Calculated properties

At the revTPSS level, monoclinic ordered Sn0.75Ge0.25O2 (space group C2/m) (+1.5% equibiaxial strain in (001)) shows a computed band gap of 0.91 eV.
According to hybrid DFT (HSE06), orthorhombic ordered MgSe0.8Te0.2 (space group Imm2) has a computed band gap of 2.86 eV.
At the GW (G0W0@LDA) level, monoclinic indium(II) sulfide (space group C2/m) shows a computed band gap of 1.35 eV. As measured, InS (orthorhombic, Pnnm) has a band gap of 2.07 eV (4.2 K).
At the RPBE level, C54 titanium disilicide (space group Fddd) (at a pressure of 12 GPa) shows a computed band gap of 0.00 eV. As measured, TiSi2 (face-centred orthorhombic, Fddd) at ambient pressure has a band gap of 0 eV (a metal, no gap).
At the r2SCAN0 level, tetragonal ordered Zr0.5Ti0.5O2 (space group P-4m2) (at a pressure of 5 GPa) shows a computed band gap of 5.01 eV. Experiment gives Zr0.5Ti0.5O2 (alloy, Pbcn) at ambient pressure a band gap of 3.65 eV (diffuse reflectance at room temperature).
At the HSE06@PBE level, MgZnGe2O6 (space group R3) (+2% biaxial strain in the (0001) plane) shows a computed band gap of 4.47 eV.
At the PBEsol+SOC level, rock-salt mercuric sulfide (space group Fm-3m) shows a computed band gap of 0.00 eV. In the lab, HgS (P3121) shows a band gap of 2.0 eV (red form).
At the PBE+SOC level, A-type Y2O3 (space group P-3m1) shows a computed band gap of 4.18 eV. In experiments on Y2O3 (Ia-3), the band gap is 5.6 eV (approximate value).